Simulation summary

Ru2Si3 (Pbcn) by DFT-r2SCAN → energy of cohesion 5.93 eV/atom
Sr2(VO)3(SeO3)5 (Pnma) by RPBE (remark: it relaxed far from the starting structure) → mean atomic volume 16.6 Å3/atom; vs expt.: volume 14.57 Å³/atom (293 K, diffraction)
MnNb2O6 (Pbcn) by r2SCANh → mean atomic volume 11.7 Å3/atom; vs expt.: volume 11.73 Å³/atom (diffraction)
Rb2Cu2TiS4 (P42/mcm) by PBE0 → calculated smallest valence-to-conduction band separation at the same k-point 3.78 eV